Fe substituting for Si in Hf5Si3 in P63/mcm (16.7% Fe) was studied in HSE12s, where its density of states within about 0.4 eV of the Fermi energy equals 0.447 states/eV per atom, its spin polarization near E$_F$ equals 5.21 %, its net spin magnetisation per cell equals 2.752 Bohr magnetons and its max. atomic spin moment m$_s$ equals 3.528 Bohr magnetons.

Within rigid-ion Morse (force field), Mg$_4$Zn$_3$NiO$_8$ in P3m1 (remark: doubtful: the cell and its end members may not have kept one structure) is found to have an enthalpy of mixing ΔH$_{mix}$ from the P3m1 end members MgZnO$_2$ and MgNiO$_2$ of 10.26 meV atom⁻¹.

The neutral Cu vacancy in TaRhCuGa in F-43m (vs. pure elements, 32 atoms/cell) was studied in hybrid DFT (HSE06) (remark: doubtful: it includes the strain energy of another functional's geometry), where its E$_f$ equals 0.2 eV.

Within DFT (r2SCAN), In$_2$NbVO$_8$ in I-4 (remark: doubtful: the cell and its end members may not have kept one structure) is found to have an enthalpy of mixing ΔH$_{mix}$ from the I41/a end members InVO$_4$ and InNbO$_4$ of -2.011 meV atom⁻¹.

Within HISS, NaCl-type stannous selenide is found to have a volume of 27 Å³/atom. In experiments on it, the volume is 27.27 Å³/atom (diffraction).

Within HSE12s, La$_8$Rh$_5$Co in I-4 is found to have a density of states within about 0.4 eV of the Fermi energy of 0.469 states/eV per atom.

A (001)-oriented film of MoNi$_2$ (~8 Å thick ({0001} of the parent hexagonal lattice)) was studied in DFT (r2SCAN), where its workfunction equals 5.0 eV.

chalcopyrite-type zinc silicon diphosphide was studied in PBE0, where its theoretical widest band gap in the vicinity of the Fermi level equals 2.665 eV and its theoretical gap between the highest occupied and lowest unoccupied levels equals 2.665 eV. Experimentally, it has a band gap of 2.17 eV (chalcopyrite).

Within DFT-PBEsol, Ti$_8$Mn$_2$Co$_5$Rh in I4/mmm is found to have a theoretical bandgap energy of 0.0 eV.

The (110) surface of Cd2SSe in I41/amd (5.9 Å film) was studied in r2SCAN+SOC, where its workfunction equals 5.0 eV.

a CaPd$_2$Au$_4$(101) slab in I4/mmm (film thickness 12.7 Å) was studied in DFT (LDA) (remark: doubtful), where its density of states within about 0.2 eV of the Fermi energy equals 0.336 states/eV per atom.

Within DFT (r2SCAN), W$_2$Mo$_9$ in C2/m is found to have a density of states within about 0.4 eV of the Fermi energy of 0.571 states/eV per atom.

Within DFT (r2SCAN), Y$_2$Fe$_2$CSn$_2$ in C2/m is found to have a compression modulus of 101 GPa.

Within sX-LDA, an OsAl$_2$(001) slab in I4/mmm (film thickness 8.3 Å) is found to have a theoretical bandgap energy of 0.0 eV.

B$_{13}$C$_2$ in R-3m was studied in DFT (r2SCAN), where its density of states within about 0.4 eV of the Fermi energy equals 0.211 states/eV per atom.

a Hf$_2$TaNi(110) slab in P4/mmm (film thickness 11.0 Å) was studied in DFT-PBEsol, where its theoretical bandgap energy equals 0.0 eV.

The neutral La vacancy (site 1 of 5) in MgLa$_{12}$In$_3$ in P4/mmm (periodic cell with 32 atoms) was studied in DFT (r2SCAN), where its density of states within about 0.4 eV of the Fermi energy equals 1.157 states/eV per atom.

Within hybrid DFT (HSE06), a neutral Nb vacancy in Nb4InTe4Se4 in F-43m (52-atom cell, from the pure elements) (remark: doubtful: it includes the strain energy of another functional's geometry) is found to have an E$_f$ of 2.6 eV.

Within r2SCAN+rVV10, the neutral Co vacancy in Ca$_3$CoRhO$_6$ in R-3c (periodic cell with 44 atoms) (remark: doubtful: the run may have ended in a false, metastable or unconverged electronic or spin state) is found to have a density of states within about 0.4 eV of the Fermi energy of 0.394 states/eV per atom and a spin polarization near E$_F$ of -72.85 %.

A neutral Pd vacancy (site 3 of 3) in Mg6Pd5Sn in C2/m (24-atom cell, from the pure elements) was studied in OFR2 (remark: doubtful: it includes the strain energy of another functional's geometry), where its E$_f$ equals 1.3 eV.

Hf$_2$CoCu in P4/mmm was studied in DFT (r2SCAN) (remark: doubtful: the cells may be in different spin or electronic states, so their differences needn't come from the stated change), where its density of states within about 0.4 eV of the Fermi energy equals 0.669 states/eV per atom.

Within SevenNet-0 (machine-learned potential), a TiTaNbIr(110) slab in F-43m (film thickness 13.4 Å) is found to have an E$_{surf}$ of 2.0 J/m^2.

a ScRhGe(010) slab in Pnma (film thickness 6.2 Å) was studied in DFT (r2SCAN), where its workfunction equals 4.2 eV.

Within hybrid DFT (HSE06), an Ag$_2$PbMnCl$_6$(11-20) slab in R-3 (film thickness 13.3 Å) (remark: doubtful: the result may have an error that comes from the set-up or the analysis) is found to have a max. atomic spin moment m$_s$ of 4.611 Bohr magnetons.

CdGa$_2$GeN$_4$ in I-42m was studied in MACE-MPA-0+D3(BJ) (machine-learned potential), where its enthalpy of formation equals -0.3 eV atom⁻¹.

Within DFT (r2SCAN), a neutral Ga vacancy (next to 2 As and 2 P) in In2Ga3PAs4 in Cm (30-atom cell) is found to have an average nearest-neighbor outward relaxation at the defect site of -0.178 Å and a largest displacement of a host atom of 0.519 Å.

Within DFT-PBEsol, a CoNi$_5$(11-20) slab in P-6m2 (film thickness 6.1 Å) is found to have an average nearest-neighbor distance of 2.366 Å, a slab thickness between the outermost nuclei of 4.721 Å and a minimum interatomic distance of 2.346 Å.

Within SCAN+rVV10, CsRbH$_2$BrCl$_3$ in C2 is found to have a volume of 29 Å³/atom.

The (10-11) surface of BaCaBiBr in R-3m (13.5 Å film) was studied in DFT (r2SCAN), where its E$_{surf}$ equals 0.5 J/m^2.

The neutral Co vacancy in AuCoO$_2$ in R-3m (periodic cell with 28 atoms) was studied in PBEsol+DMFT, where its largest persistent d-electron local moment in the paramagnet equals 0.107 Bohr magnetons and its maximum instantaneous local moment of a d shell equals 1.115 Bohr magnetons.

a Sr$_2$PtH$_6$(110) slab in Cmce (film thickness 10.3 Å) was studied in vdW-DF2, where its ionization energy equals 4.3 eV.

Within DFT (LDA), Hf substituting for Ti in Ti6Rh7Al16 in Fm-3m (1 in 6) (remark: doubtful: it includes the strain energy of another functional's geometry) is found to have a ΔE$_{sub}$ of -0.3 eV.